Simulation summary

Task: estimate the PBE+D3(BJ) result for the (100) surface of LaCuAl3 (space group I4mm) (4.3 Å film).
Answer: work function 3.95 eV

Task: estimate the PBEsol result for the (110) surface of MnFeNi2 (space group No. 47) (4.0 Å film) (remark: not the ground state).
Answer: work function 4.70 eV

Task: estimate the PBEsol result for the (100) surface of orthorhombic iridium monosilicide (8.4 Å film).
Answer: work function 5.07 eV
Experimentally, IrSi (Pnma) has a work function of 5.08 eV (photoemission in UHV).

Q: What does LDA give for the (110) surface of LaNiSi (space group No. 109) (4.4 Å film)?
A: The work function is 3.20 eV.

Q: What does PBE give for the (11-20) surface of AgAl (space group No. 166) (5.9 Å film)?
A: The work function is 3.98 eV.

Task: estimate the r2SCAN result for the (001) surface of W2MoSi6 (space group C2/m) (17.9 Å film).
Answer: work function 3.97 eV

Task: estimate the r2SCAN result for the (11-20) surface of WTiC2 (space group No. 166) (4.6 Å film).
Answer: work function 4.23 eV

Task: estimate the PBE result for the (11-20) surface of Ti (space group P6/mmm) (11.3 Å film).
Answer: work function 4.42 eV
When Ti (P63/mmc) is measured, the work function is 4.33 eV (clean surface in vacuum).